Computed values

CHf, thin film exposing the (110) face, ca. 14 Å thick, outermost hafnium exchanged for tantalum
functional: revPBE
N(E) within ~0.2 eV of EF: 0.316 states/eV per atom

(010)-oriented alpha-O5V2 surface, 11.6 Å thick layer
functional: r2SCAN
specific surface energy: 0.8 J m⁻²

KInTe2 (I4/mcm), (101) surface, 5.7 Å film
functional: PBE
conduction band minimum below the vacuum level: 2.7 eV

(110)-oriented CO4Si surface (C222_1), 9.0 Å thick layer
functional: PBE+D3
conduction band minimum below the vacuum level: 4.3 eV

As4Br3P3 (Cm)
functional: LDA
hole effective mass (harmonic mean over directions): 0.704 mₑ

Al2Ga2HfSc3 (C2/m)
functional: PBE
density: 5.537 g/cc
average nearest-neighbor distance ⟨dNN⟩: 2.954 angstrom
a-axis length: 10.07 angstrom
unit-cell parameter b: 6.178 angstrom
unit cell dimension c: 6.168 angstrom
conventional unit cell angle β: 127.6 deg

As2Pd (I4/mmm), 2D form, layer number N = 1
functional: LDA
remark: doubtful
N(E) within ~0.2 eV of EF: 0.210 states/eV per atom

(110)-oriented chalcopyrite As2CdGe surface (I-42d), 8.4 Å thick layer
functional: PBE
conduction band minimum below the vacuum level: 4.3 eV

Hf2ZrTi2N5 (Imm2)
functional: r²SCAN+rVV10
N(E) within ~0.4 eV of EF: 0.363 states/eV per atom

(101)-oriented Pb2Rh surface (I4/mcm), 11.0 Å thick layer
functional: PBEsol
specific surface energy: 0.7 J m⁻²

Al5Cu2 (P-1), point defect Sn_{Al} (next to 8 Al and 4 Cu), 1 out of 25
functional: LDA
a-axis length: 2.738 angstrom
unit-cell parameter b: 6.090 angstrom
unit cell dimension c: 6.554 angstrom
average nearest-neighbor distance at the 12-coordinate dopant site: 2.808 angstrom
relative change in volume per atom: 1.909 %

gamma-brass Au5Cd8, point defect Zn_{Au} (13-fold site), 1 out of 10
functional: PET-OMAD-S (machine-learned potential)
energy of substitution: 0.3 eV

(010)-oriented C3HfNbTa surface (Imm2), 11.2 Å thick layer
functional: r2SCAN
average nearest-neighbor distance ⟨dNN⟩: 2.191 angstrom
separation of the film's two opposite outermost atomic planes: 9.108 angstrom
minimum distance between any two atoms: 2.082 angstrom

3C-SiC (F-43m), B substituting for C, 1 in 27
functional: PBEsol
energy of substitution: 2.3 eV

ordered In0.5Ga0.5S (Pmn2_1), point defect In_{Ga}^×, supercell size: 32 atoms, reference: pure elements
functional: PBEsol
ΔEf: 0.2 eV

AlAs4Ga4P (Imm2)
functional: r²SCANh
calculated band gap: 2.0 eV

MgO3Zn2 (Cm), point defect V_{O}^× (site 4 of 6), 36-atom supercell
functional: PBE
average outward movement of the atoms coordinating the defect site: -0.182 angstrom
maximum atomic displacement in the host lattice: 0.209 angstrom

delafossite CuO2Y (R-3m), point defect Pb_{Cu}, 1 out of 7
functional: LAK
remark: doubtful: it includes the strain energy of another functional's geometry
energy of substitution: 1.6 eV

Mg2CdZnO4 (P3m1), neutral Mg vacancy (site 2 of 2), 32-atom cell
functional: PBEsol
total spin moment per cell: 2 μ_B
maximum atom-resolved spin moment: 0.387 μ_B

(010)-oriented ordered Ge2.5Si1.5C surface (Cm), 5.5 Å thick layer
functional: PBE
N(E) within ~0.2 eV of EF: 0.347 states/eV per atom

Ge2N8Si3Sn (Pm), point defect V_{Si}^× (site 3 of 3), supercell size: 28 atoms, reference: pure elements
functional: PET-OMat-S+D3(BJ) (machine-learned potential)
remark: doubtful: the cell isn't fully relaxed
ΔEf: 11.2 eV

(100)-oriented AsGa3P2 surface (I-4m2), 7.8 Å thick layer
functional: LDA
conduction band minimum below the vacuum level: 4.4 eV

Ga5PAs2Sb2 (R3m), (11-20) surface, 8.2 Å film
functional: HSE03
VBM depth below vacuum: 5.1 eV

Ta2NbP3 (P-62m), (10-10) surface, 4.9 Å film
functional: r2SCAN
average nearest-neighbor distance ⟨dNN⟩: 2.505 angstrom
separation of the film's two opposite outermost atomic planes: 3.823 angstrom
minimum distance between any two atoms: 2.485 angstrom

(11-20)-oriented L11 AgPt surface (R-3m), 6.9 Å thick layer
functional: PBE
remark: doubtful
N(E) within ~0.2 eV of EF: 0.496 states/eV per atom

LaNi2As2 (P4/nmm), (100) surface, 4.3 Å film
functional: PBE
average nearest-neighbor distance ⟨dNN⟩: 2.459 angstrom
separation of the film's two opposite outermost atomic planes: 2.758 angstrom
minimum distance between any two atoms: 2.353 angstrom

(100)-oriented O3Sc2 surface (C2/m), 5.6 Å thick layer
functional: PBE
conduction band minimum below the vacuum level: 2.3 eV

2H-GaS, 2D form, 4 monolayers
functional: rev-vdW-DF2
conduction band minimum below the vacuum level: 4.2 eV

(100)-oriented AlGa2P3 surface (I-4m2), 5.8 Å thick layer
functional: SevenNet-l3i5 (machine-learned potential)
specific surface energy: 0.8 J m⁻²

BrOTi (Pmmn)
functional: r²SCAN+D3(BJ)
a-axis length: 3.363 angstrom
unit-cell parameter b: 4.012 angstrom
unit cell dimension c: 7.930 angstrom
density: 4.463 g/cc
average nearest-neighbor distance ⟨dNN⟩: 2.195 angstrom
mean spacing of neighbouring layers: 7.929 angstrom
expt.: a = 3.487, b = 3.787, c = 8.529 Å (diffraction, on the paper's own axes), density = 4.22 g/cm³ (293 K, pycnometry)

(11-20)-oriented Al2NP surface (P3m1), 5.2 Å thick layer
functional: BLYP
specific surface energy: 0.6 J m⁻²

AlF3, sheet
functional: PBE
conduction band minimum below the vacuum level: 2.2 eV